Calculated properties

[r²SCAN] V2AlC MAX phase: cell length a = 2.886 Å, c = 13.12 Å [observed: a = 2.91, c = 13.1 Å (MAX phase, single crystal)]
[GGA-PBEsol] PuSb (space group Fm-3m): cell length a = 6.156 Å, ρ = 10.42 g/cm³, average nearest-neighbor distance ⟨d_NN⟩ = 3.078 Å, minimum atomic pair distance r_min = 3.078 Å [observed: a = 6.241 Å (diffraction), density 9.86 g/cm³ (fcc)]
[r²SCAN] ScV4Al8 (space group I4/mmm): cell length a = 8.959 Å, c = 5.208 Å
[r²SCAN] CuNO3 (space group R-3c), copper-site silver, site fraction 1/8: cell length a = 4.733 Å, c = 15.93 Å, ⟨d_NN⟩ (dopant site, 6-fold coordination) = 2.382 Å, change in average atomic volume = 4.214 %
[r2SCAN+D3(BJ)] CaThBr6 (space group Pmma): cell length a = 9.089 Å, unit-cell edge length b = 4.204 Å, c = 12.24 Å, ρ = 5.337 g/cm³, average nearest-neighbor distance ⟨d_NN⟩ = 2.969 Å, average distance from Th to its 8 nearest neighbors = 2.989 Å
[r²SCAN] MgPd2Ga (space group P4/mmm), gallium-site zinc, site fraction 1/8: cell length a = 4.305 Å, c = 3.212 Å, ⟨d_NN⟩ (dopant site, 8-fold coordination) = 2.708 Å, change in average atomic volume = -0.160 %
[r²SCAN] Ti4RuPd (space group P4/mmm): cell length a = 3.079 Å, c = 9.830 Å, ρ = 7.109 g/cm³, average nearest-neighbor distance ⟨d_NN⟩ = 2.693 Å, minimum atomic pair distance r_min = 2.655 Å
[r²SCAN] Sn2GeSi3N8 (space group C2/m), In substituting for Si (6-fold site), 1 in 6: cell length a = 10.29 Å, unit-cell edge length b = 5.949 Å, c = 5.925 Å, ⟨d_NN⟩ (dopant site, 6-fold coordination) = 2.202 Å, change in average atomic volume = 3.982 %
[r²SCAN] Mg5PdAl (space group P4/mmm), magnesium-site tin (14-fold site), site fraction 1/20: cell length a = 4.501 Å, c = 7.079 Å, ⟨d_NN⟩ (dopant site, 14-fold coordination) = 3.176 Å, change in average atomic volume = 0.677 %
[r²SCAN] In3N2P (space group Cmc2_1): cell length a = 3.740 Å, unit-cell edge length b = 19.61 Å, c = 6.070 Å
[r²SCAN] Zr6PdBi2 (space group P31m): cell length a = 7.954 Å, c = 3.740 Å
[GGA-PBEsol] Rh3Sn4, (100) film, about 12 Å thick: cell length a = 4.080 Å, unit-cell edge length b = 5.365 Å, average nearest-neighbor distance ⟨d_NN⟩ = 2.625 Å, out-of-plane distance between the outermost atoms = 11.12 Å
[r²SCAN] Cs4Cl3Br (space group Pm-3m): cell length a = 7.093 Å
[r²SCAN] ZnTe (space group P6_422), zinc-site calcium, site fraction 1/12: cell length a = 4.313 Å, c = 9.923 Å, ⟨d_NN⟩ (dopant site, 4-fold coordination) = 2.987 Å, change in average atomic volume = 3.644 %
[r²SCAN] In6GaPAs6 (space group Imm2): cell length a = 4.250 Å, unit-cell edge length b = 4.250 Å, c = 42.22 Å
[HSE] Li2RaSnSe4 (space group I-42m): cell length a = 7.155 Å, c = 8.795 Å, ρ = 4.974 g/cm³, average nearest-neighbor distance ⟨d_NN⟩ = 2.668 Å, minimum atomic pair distance r_min = 2.526 Å